* MoSeTe in P-1: sX-LDA computed VBM–CBM gap 0.00 eV
* AgGaPdPt in P4mm: GGA-PBEsol computed VBM–CBM gap 0.00 eV
* Ta2CoCuAl4 in R-3m: OFR2 computed VBM–CBM gap 0.00 eV
* Ga7N3As3Sb in Imm2, +2% uniaxial strain along [100]: GGA-PBEsol computed VBM–CBM gap 0.00 eV
* Sr4Al2Ge2BiAs in Pm: GGA-PBEsol computed VBM–CBM gap 0.00 eV
* Cu3N in Pm-3m, strained +1.8% in shear between [001] and [110]: M06 computed VBM–CBM gap 1.84 eV; vs experiment: unstrained Cu3N (anti-ReO3, Pm-3m): optical gap = 1.92 eV (UV-vis absorption)
* Ge4Ni3Sr2Zn in P-4m2, keeping the Sr2Pt3ZnGe4 lattice: HSE computed VBM–CBM gap 0.00 eV
* stannite-type Cu2HgS4Sn: r2SCAN+D3(BJ) computed VBM–CBM gap 0.00 eV; vs experiment: band gap = 0.9 eV (powder, diffuse reflectance)
* AgMo2O8Sc in P-3m1: HSE computed VBM–CBM gap 4.80 eV
* Sc2WMo in P4mm: BEEF-vdW computed VBM–CBM gap 0.00 eV
* Co2MgRhSc4 in R-3m: r2SCAN+rVV10 computed VBM–CBM gap 0.00 eV
* Ag2CaLa2Se6Sr in Pm: vdW-DF3-opt1 computed VBM–CBM gap 1.21 eV